Calculated properties

According to PBEsol, B2 RuGa (space group Pm-3m) (remark: without LO-TO splitting) has a maximum zone-center phonon frequency (no LO-TO splitting) of 223 cm⁻¹.
At the r2SCAN level, bcc iron (space group Im-3m) shows a single-crystal elastic constant C12 of 159.4 GPa, a single-crystal elastic constant C44 of 98.17 GPa, a maximum spin magnetic moment on a single atom of 2.710 μ_B, a Poisson's ratio (Voigt–Reuss–Hill average) of 0.341, a polycrystalline longitudinal sound velocity of 5.832 km s⁻¹ and a polycrystalline shear wave velocity of 2.863 km s⁻¹. When it is measured, the C12 is 140 GPa (α, 298 K), the C44 is 116.4 GPa (α, single crystal), the ordered moment is 2.2 μB (for Fe, neutron scattering), the Poisson's ratio is 0.279 (polycrystal), the longitudinal speed of sound is 5.95 km/s (polycrystal, 295 K) and the transverse speed of sound is 3240 m/s (298 K, Armco iron).
According to r2SCAN, MgGaAlSe<sub>4</sub> (space group I-4) (at 2 GPa) has a lowest optical-branch frequency at the BZ center (negative for an imaginary mode) of 84.49 cm⁻¹, a direction-averaged optical dielectric constant of 5.500, a n<sub>∞</sub> (orientational average) of 2.345 and a birefringence (n<sub>e</sub> − n<sub>o</sub>) of 0.048.
According to mBJ, ordered PbZr<sub>0.5</sub>Ti<sub>0.5</sub>O<sub>3</sub> (space group P4/mmm) has a hole effective mass (harmonic mean over directions) of 0.540 mₑ.
At the PW91 level, tetragonal TaZrGe2 (space group P4/mmm) (remark: doubtful: it includes the strain energy of another functional's geometry) shows a formation energy of -0.32 eV/atom.
According to PBE+D3(BJ), VMoSe<sub>4</sub> (space group P2<sub>1</sub>/m) (on the lattice of WMoSe4) has a total magnetic moment per atom of 0.13 μB per atom.
At the GFN1-xTB (tight binding) level, a 2D slab of MoSSe (+1% uniaxial strain in its plane, at right angles to a shortest lattice vector) shows a theoretical band gap of 1.18 eV.
At the WC level, Sr<sub>2</sub>RuO<sub>2</sub>S<sub>2</sub> (space group I4/mmm) (+0.75% biaxial strain in the (110) plane) shows a total magnetic moment per atom of 0.27 μB per atom.
According to PBE+D3, orthorhombic zinc germanium nitride has an effective mass of electrons of 0.17 mₑ.
At the r2SCAN level, Ti<sub>2</sub>PtPdSi<sub>4</sub> (space group Pm) (at 2.5 GPa) shows a theoretical band gap of 0.00 eV.
According to vdW-DF-cx, InAl3N4 (space group P-6m2) has an effective mass of electrons of 0.22 mₑ.
According to PBE, zirconium orthosilicate (space group Pmma) has a V/N of 23.4 Å3/atom. In the lab, ZrSiO4 (I41/amd) shows a volume of 10.88 Å³/atom (diffraction).
According to MACE-MPA-0 (machine-learned potential), antiperovskite Fe<sub>3</sub>PdN has a polycrystalline longitudinal sound velocity of 5.295 km s⁻¹, a polycrystalline shear wave velocity of 2.888 km s⁻¹ and an elastic-constant Debye temperature T<sub>D</sub> of 427.5 K.
At the r2SCAN level, WPtS<sub>4</sub> (space group P2/m) shows an average DOS within approximately ±0.2 eV of the Fermi level of 0.432 states/eV per atom.
At the PBEsol+D3(BJ) level, rock salt strontium sulphide (space group Fm-3m) (+1% uniaxial strain along [001]) (remark: without LO-TO splitting) shows a maximum zone-center phonon frequency (no LO-TO splitting) of 202 cm⁻¹. Experimentally, unstrained SrS (NaCl type, Fm-3m) has a zone-centre TO phonon of 194 cm⁻¹.
According to PBE+SOC, Ti<sub>4</sub>AlC<sub>2</sub>Sn (space group P-6m2) (+6.75% shear strain between [11-20] and [0001]) has an average DOS within approximately ±0.2 eV of the Fermi level of 0.360 states/eV per atom.
According to vdW-DF-cx, VMoI<sub>6</sub> (space group P-31m) has an average DOS within approximately ±0.2 eV of the Fermi level of 0.615 states/eV per atom, a spin polarization near E<sub>F</sub> of 69.90 % and a maximum spin magnetic moment on a single atom of 2.117 μ_B.
At the WC level, magnesia (space group Pm-3n) (remark: doubtful: it includes the strain energy of another functional's geometry) shows an energy difference ΔE vs. the rock salt (B1) structure of 196.6 meV/atom.
At the PBEsol level, Cd2SeTe (space group P4/mmm) shows a formation energy of -0.33 eV/atom.
At the PBE level, GeSi7 (space group Pm) shows a hole effective mass (harmonic mean over directions) of 0.233 mₑ.
According to r2SCAN, BaAg<sub>2</sub>ZrTe<sub>4</sub> (space group Cmm2) (+1% uniaxial strain along [010], other dimensions held) has a theoretical band gap of 1.58 eV.
At the PBE0 level, aluminum antimonide (+1.5% biaxial strain in the (111) plane) shows a theoretical minimum direct band gap of 2.634 eV. In the lab, unstrained AlSb (F-43m) shows a smallest direct gap of 2.32 eV.
At the LDA level, SI (space group Aea2) (remark: doubtful: it relaxed to a cell whose proportions differ from the given one's by over 8%) shows a V/N of 28.4 Å3/atom.
According to GLLB-SC, zinc silicon nitride (space group P3m1) (-0.5% uniaxial strain along [0001]) has a theoretical band gap of 1.94 eV.